alpha-GeSe (space group Pnma), sheet, 3 layers; LDA; electron affinity χ: 3.94 eV [measured: GeSe (Pnma): electron affinity 4.27 eV (ionisation energy less the band gap)]
HfPtSe4 (space group C2/m); PBE+D3(BJ); mean interlayer spacing ⟨d⟩: 6.027 Å
GaAl2Sb3 (space group P3m1), (11-20) surface, 4.3 Å film; HSE06; electron affinity χ: 3.53 eV
B1 ScP, (110) surface, 3.7 Å thick film; PBEsol; valence band maximum below the vacuum level: 4.67 eV
Cd2ZnS3 (space group Imm2), neutral vacancy on the cadmium sublattice, relative to the pure elements, supercell of 30 atoms; PBEsol (remark: doubtful: it includes the strain energy of another functional's geometry); energy of formation: 4.05 eV
Sr2Ca2SiGe (space group Pmn21), (100) surface, 7.4 Å thick film; PBE; electron affinity χ: 2.92 eV
hexagonal Na3Bi (space group P63/mmc), (0001) surface, 4.8 Å film; HSEsol; computed E_g (direct): 0.615 eV [measured: Na3Bi (P63/mmc): band gap 0.3 eV (film, 2 layers, 5 K, scanning tunnelling spectroscopy)]
BaHfN2 (space group R3m), (11-20) surface, 9.1 Å film; PBE; computed E_g: 0.42 eV [measured: bulk BaHfN2 (P4/nmm): band gap 2.17 eV (polycrystal, optical absorption edge)]
3R-MoS2 (space group R3m), sheet, 2 layers; r2SCAN+D3(BJ) (remark: doubtful); valence band maximum below the vacuum level: 5.65 eV [measured: MoS2 (2H monolayer, P63/mmc): ionisation energy 6.02 eV (monolayer, UPS)]
MnS (space group Cmc21), neutral native manganese interstitial, 32-atom supercell; r2SCAN; net spin magnetization integrated over the cell: 3 μB; maximum atom-resolved spin moment: 4.088 μB
BaCdSbF (space group P4/nmm), (100) surface, 4.6 Å thick film; r2SCAN+D3(BJ) (remark: doubtful: it includes the strain energy of another functional's geometry); surface energy per unit area: 0.64 J/m²
3R-CuGaO2, (11-20) surface, 8.9 Å thick film; PBEsol; electron affinity χ: 4.08 eV